K₂Cr₉O₁₉ [No. 12] by PBE+U => atomic volume 11.9 Å3/atom
Ru₂CoNiAl₄ [No. 166] by DFT (PBEsol) => atomic volume 12.3 Å3/atom
LaNiIn₄ [No. 63] by DFT (PBE) => atomic volume 23.5 Å3/atom; vs observed: volume = 22.78 Å³/atom (diffraction)
Co₃Fe [No. 12], +1.2% (001) biaxial strain by SevenNet-0 (machine-learned potential) => atomic volume 11.1 Å3/atom
VW₂CN₂ [No. 8], +1.5% (010) biaxial strain by DFT (PBEsol) => atomic volume 9.8 Å3/atom
HfCo₂ [No. 227], -0.5% (001) biaxial strain by MACE-MPA-0 (machine-learned potential) => atomic volume 13.5 Å3/atom; vs observed: unstrained HfCo2 (Fd-3m): volume = 13.68 Å³/atom (diffraction)
MgVFeO₄ [No. 63] by PBE+U => atomic volume 11.9 Å3/atom
InGaAl₂O₆ [No. 146], +2.4% (0001) biaxial strain by MACE-MPA-0 (machine-learned potential) => atomic volume 10.4 Å3/atom
Ba₂SnTiO₆ [No. 225] by AM05 => atomic volume 13.5 Å3/atom
InPb [No. 221] by DFT (PBEsol) => atomic volume 27.9 Å3/atom
zinc-blende GaN by optB86b-vdW => atomic volume 11.5 Å3/atom; vs observed: GaN (P63mc): volume = 11.52 Å³/atom (diffraction)
CsLuC₂O₆ [No. 15], +1% uniaxial deformation along [100] by DFT (r2SCAN) => atomic volume 15.3 Å3/atom
ZrSe₂ [No. 137] by GFN1-xTB (tight binding) => atomic volume 23.8 Å3/atom
luzonite-type InGa3P4 [P-43m] by DFT (PBE) => atomic volume 22.2 Å3/atom
Mo2CoS4 [C2/m], +1.5% biaxial strain in the (001) plane by MACE-MPA-0 (machine-learned potential) => atomic volume 15.6 Å3/atom; vs observed: unstrained Mo2CoS4 (C2/m): volume = 15.82 Å³/atom (diffraction)
tetragonal BiOBr [No. 129] by rev-vdW-DF2 => atomic volume 21.2 Å3/atom; vs observed: volume = 20.64 Å³/atom (diffraction)
LiAuCu [No. 74] by PET-MAD-S 1.6 (machine-learned potential) => atomic volume 15.9 Å3/atom
In₃GaAlN₅ [No. 8] by DFT (PBE) => atomic volume 13.9 Å3/atom
TiRh [No. 123] by PW91 => atomic volume 15.0 Å3/atom; vs observed: volume = 14.95 Å³/atom (diffraction)
YScIn₂N₄ [No. 8] by DFT (r2SCAN) => atomic volume 12.9 Å3/atom
RbAgAu₆S₄ [No. 8] by PET-OMat-S (machine-learned potential) => atomic volume 27.6 Å3/atom
CoAl₇ [No. 65] by EAM (force field) => atomic volume 15.8 Å3/atom
LiOH [No. 160], -1.5% uniaxial deformation along [0001] by SevenNet-l3i5 (machine-learned potential) => atomic volume 8.1 Å3/atom; vs observed: unstrained LiOH (P4/nmm): volume = 9.08 Å³/atom (diffraction)
RuO₂ [No. 136] by GFN1-xTB (tight binding) => atomic volume 10.6 Å3/atom; vs observed: volume = 10.46 Å³/atom (diffraction)